Simulation summary

At the r²SCAN level, Li3Ta4S8 in P-3m1 shows a density ρ of 6.67 g/cm3, a formation energy with respect to competing phases of 24 meV per atom, an atomization energy per atom of 5.42 eV atom⁻¹ and a D(EF) of 0.17 per eV per atom.
According to r²SCAN, TlAl(CO3)2 in R-3 has an atomic volume of 12.1 Å³ per atom.
At the r2SCANh level, CuCo2O4 in I41/amd shows a theoretical lowest direct bandgap of 1.87 eV and a density ρ of 6.41 g/cm3. In the lab, CuCo2O4 (spinel, Fd-3m) shows an optical gap of 1.38 eV (powder, direct transition, 32 nm crystallites, diffuse reflectance).
At the r²SCAN level, Sr₂ZnBi₂ in #59 shows a magnetization M of 0.00 μB per atom.
According to PBEsol, ScZr₂CS₂ in #186 has a magnetization M of 0.00 μB per atom.
At the r2SCAN+rVV10 level, Lu₃SeSF₅ in #160 shows a density ρ of 8.58 g/cm3, a formation energy with respect to competing phases of 54 meV per atom and an atomization energy per atom of 6.05 eV atom⁻¹.
At the HSE06 level, NiMnF₄ in #113 shows a theoretical Eg of 4.92 eV.
According to HSE06, orthorhombic rubidium perchlorate has an atomic volume of 17.6 Å³ per atom. When it is measured, the volume is 16.82 Å³/atom (diffraction).